First-principles data

Crystal	Space group	System	Theory	Remark	Result	experimental value
8H-silicon carbide	#186	-	r2SCAN+rVV10	-	median energy of the optical transitions 8.022 eV	-
CaCdOS	#186	-	MACE-MPA-0 (machine-learned potential)	-	elastic constant C44 27.63 GPa; Poisson's ratio (Hill average) 0.306; longitudinal speed of sound in a polycrystal 5.097 km/s; transverse speed of sound in a polycrystal 2.694 km/s; elastic Debye temperature 330.1 K	-
RuTa2W2	#139	-	DFT-HSE06	-	elastic constant C33 488.4 GPa; elastic constant C44 123.3 GPa; Poisson's ratio (Hill average) 0.306; longitudinal speed of sound in a polycrystal 5.174 km/s; transverse speed of sound in a polycrystal 2.737 km/s; elastic Debye temperature 360.5 K	-
Co2CrGe	#123	at 6 GPa	DFT-PBEsol	-	density of states within about 0.2 eV of the Fermi level 0.485 states/eV per atom; mean Fermi velocity 2.486 10⁵ m/s; spin polarisation near the Fermi level 86.51 %; largest spin moment on one atom 2.050 μB	-
Cd4MgHgSe4Te2	Pmm2	at 3 GPa	optB88-vdW	-	calculated smallest direct gap 0.351 eV	-
Br2Fe2O4Sr3	#139	-	PET-OMat-S (machine-learned potential)	-	lowest optical phonon at the zone centre (negative if imaginary) 41.08 cm⁻¹	-
As2Ga3P	#12	C2/m order with 56% unlike pairs	DFT-PBEsol	-	volume 18 Å³ per atom	-
Li3GaN2 (lithium gallium nitride)	#206	-	DFT-HSE06	-	mean electron effective mass 0.34 electron masses	-
Al2GaN4Sc	#65	-	DD-r2SCANH	-	calculated band gap 3.7 eV	-
Pt2Si (diplatinum silicide)	#194	-	SevenNet-l3i5 (machine-learned potential)	-	formation energy -0.5 eV per atom	Pt2Si (I4/mmm): formation enthalpy = -190 kJ/mol (298.15 K, calorimetry)
Ga4Pd2Sc3	#174	-	DFT-r2SCAN	-	volume 17 Å³ per atom	-
Co6MgScTi4	#139	at 10 GPa	PBEsol+DMFT	-	calculated band gap 0.0 eV	-
BiCl4Cu2S2Sb	#38	-	DFT-r2SCAN	-	median energy of the optical transitions 4.767 eV	-
IrRuSc4	#97	at 4 GPa	HSEsol	-	density of states within about 0.2 eV of the Fermi level 0.654 states/eV per atom; shear modulus (Hill average) 34.20 GPa; Young's modulus (Hill average) 94.21 GPa; elastic constant C11 196.6 GPa; elastic constant C12 121.3 GPa; elastic constant C13 65.72 GPa	-
CCoMgRh2	#123	-	DFT (LDA)	-	net magnetic moment 0.0 μB per atom	-
LuCuSSe	C2/m	-	AM05	doubtful: it includes the strain energy of another functional's geometry	formation energy -1.2 eV per atom	-
NbO6Si2	#162	+1.5% uniaxial strain along [0001]	DFT-r2SCAN	-	volume 9 Å³ per atom	-
Cr2HfN5Ti2	#160	+2.4% biaxial strain in the (0001) plane	PET-OMat-S (machine-learned potential)	-	energy relative to the unstrained cell 16.01 meV/atom; mean in-plane stress, positive in tension 10.51 GPa	-
BaBiNaO6Ti	#216	on the lattice of NaSrTiBiO6	DFT-HSE06	-	calculated band gap 2.6 eV	-
BeCa3N2O	#123	-	DFT-r2SCAN	-	hole mass (harmonic mean over directions) 0.753 m_e; shear modulus (Hill average) 51.08 GPa; Young's modulus (Hill average) 130.8 GPa; elastic constant C11 193.7 GPa; elastic constant C12 42.52 GPa	-
AgCrP2S6 (silver chromium thiophosphate)	#13	+2.4% uniaxial strain along [001], other dimensions held	rev-vdW-DF2	not the ground state	largest spin moment on one atom 2.829 μB; energy relative to the unstrained cell 3.413 meV/atom; uniaxial stress, positive in tension 2.365 GPa	-
NbPt	#221	-	HSEsol	-	density of states within about 0.2 eV of the Fermi level 1.017 states/eV per atom; mean Fermi velocity 5.870 10⁵ m/s; energy relative to the Pmma structure 460.0 meV/atom	-
Al5As4InP2	#156	-	DFT-HSE06	-	calculated band gap 1.4 eV	-
Cd2HgS4Zn	#6	-	DFT-r2SCAN	-	volume 24 Å³ per atom	-
AuPdTlZr	#216	-	DFT-PBEsol	-	volume 19 Å³ per atom	-
Ac2F2SeTe	#164	-	DFT-r2SCAN	-	hole mass (harmonic mean over directions) 0.545 m_e; shear modulus (Hill average) 40.83 GPa; Young's modulus (Hill average) 103.3 GPa; elastic constant C11 142.0 GPa; elastic constant C12 62.57 GPa	-
Ga5GeY4	#12	-	DFT-r2SCAN	-	density of states within about 0.2 eV of the Fermi level 0.672 states/eV per atom	-
F4H2Mg	#12	-	r2SCAN+D3(BJ)	-	volume 9 Å³ per atom	-
GeIBr2	C2/m	at 1 GPa	evGW0@r2SCAN	-	calculated band gap 4.6 eV	-
FeRh2Se6	#12	-	DFT-PBEsol	-	mean distance from the Fe site to its 6 nearest neighbours 2.365 Å	-
FeTe6Ti3	#148	-	HISS	-	density of states within about 0.2 eV of the Fermi level 0.504 states/eV per atom	-
Br5Cs2Rh	#123	-	PBEsol+DMFT	-	calculated band gap 0.0 eV	-